formula & space group & case & theory & remark & result & experiment \\
\hline
monoclinic In₂N₅Sc₂Y & Cm & (001) plane strained biaxially by -3% & DFT-PBE & - & conduction-band effective mass 0.42 m_0 & - \\
tetragonal MnO₆TiZn₂ & P4/mmm & fixed Cd₂TiMnO₆ cell & PBE+U & - & theoretical bandgap 0.00 eV & - \\
trigonal CoPd₃Se₂Te₂ & P3m1 & biaxially strained by +2.4% in the (0001) plane, cell otherwise fixed & DFT-PBE & - & DOS within ~0.2 eV of EF 0.772 states/eV per atom; total energy per atom referenced to zero strain 14.91 meV atom⁻¹; average in-plane normal stress (+ tensile, − compressive) 4.867 GPa & - \\
alpha-copper indium diselenide & - & +0.75% [110] uniaxial strain & PBEsol+D3(BJ) & - & total energy per atom referenced to zero strain 0.205 meV atom⁻¹; uniaxial normal stress (compression negative) 0.459 GPa & - \\
α-aluminum hydride & - & - & DFT-PBE & - & length of lattice vector c 11.83 Å; mass density 1.457 g/cm³; average nearest-neighbor distance 1.723 Å; smallest first-neighbour distance of aluminum 1.723 Å; distance from aluminum to the furthest atom in its first coordination sphere 1.723 Å & a = 4.449, c = 11.804 Å (powder), density 1.477 g/cm³ (α) \\
orthorhombic O₈V₃W & Cmmm & fixed Nb₃WO₈ cell & optB86b-vdW & - & DOS within ~0.4 eV of EF 0.530 states/eV per atom; degree of spin polarisation around EF 79.42 %; max. atomic spin moment ms 1.642 Bohr magnetons & - \\
orthorhombic Al₂InN₃ & Cmc2₁ & - & DFT-PBEsol & - & cell volume per atom 11.9 Å³/atom & - \\
trigonal AgCuPt & P3m1 & - & DFT-PBEsol & - & cell volume per atom 14.4 Å³/atom & - \\
hexagonal Ga₂SeTe & P-6m2 & - & PBE+D3(BJ) & - & Hill shear modulus 17.82 GPa; modulus of elasticity (Hill average) 44.40 GPa; C11 80.00 GPa; C12 20.50 GPa; C13 10.43 GPa & - \\
hexagonal AlAsBN & P-6m2 & - & rVV10 & doubtful: it relaxed to a cell whose proportions differ from the given one's by over 8% & cell volume per atom 16.4 Å³/atom & - \\
orthorhombic Ge₃Si₂Sn & Imm2 & (001) plane strained biaxially by -1.2% & DFT-PBE & - & distance from tin to the furthest atom in its first coordination sphere 2.662 Å; εzz (z normal to the (001) plane) 0.896 % & - \\
rhombohedral silver tantalate & R-3c & +1.5% [1-100] uniaxial strain & SevenNet-0 (machine-learned potential) & - & total energy per atom referenced to zero strain 1.366 meV atom⁻¹; uniaxial normal stress (compression negative) 2.338 GPa & - \\
monoclinic AsO₁₀PSb₂ & C2 & -2.25% [001] uniaxial strain & DFT-PBE & - & cell volume per atom 13.2 Å³/atom & - \\
trigonal Mo₃ReS₄Se₄ & P3m1 & (0001) plane strained biaxially by -1.5% & PBE+D3(BJ) & - & DOS within ~0.4 eV of EF 0.248 states/eV per atom; degree of spin polarisation around EF 14.87 %; max. atomic spin moment ms 0.312 Bohr magnetons; total energy per atom referenced to zero strain 5.853 meV atom⁻¹; average in-plane normal stress (+ tensile, − compressive) -3.076 GPa & - \\
tetragonal Al₂CoCu & P4/mmm & - & DFT-PBE & - & E_form -0.41 eV per atom & - \\
tetragonal Mg₂N₄SiSn & I-4 & - & SevenNet-0 (machine-learned potential) & - & E_form -0.77 eV per atom & - \\